[MS2] trigonal H6In2Zr (P-3m1, #164) (remark: doubtful: it includes the strain energy of another functional's geometry): heat of formation = 0.2 eV atom⁻¹
[r2SCAN+SOC] hexagonal N6Ta5V (P-6, #174): heat of formation = -1.3 eV atom⁻¹
[r2SCAN+rVV10] cubic PdSn2 (Fm-3m, #225): heat of formation = -0.4 eV atom⁻¹ [experiment: PdSn2 (I41/acd): formation enthalpy -150 kJ/mol (at 300 K, by direct drop calorimetry)]
[DFT-r2SCAN] tetragonal BeHg3S4 (I-42m, #121): heat of formation = -0.5 eV atom⁻¹
[PET-MAD-S 1.6 (machine-learned potential)] rhombohedral BaF2Mg (R-3m, #166): heat of formation = -2.9 eV atom⁻¹
[DFT-HSE06] LuScAs2O8 (I-4m2): heat of formation = -2.4 eV atom⁻¹
[r2SCAN+rVV10] orthorhombic Au2CaSrZn (Imm2, #44): heat of formation = -0.6 eV atom⁻¹
[optB88-vdW] hexagonal Al2BaSn3 (P6/mmm, #191): heat of formation = -0.2 eV atom⁻¹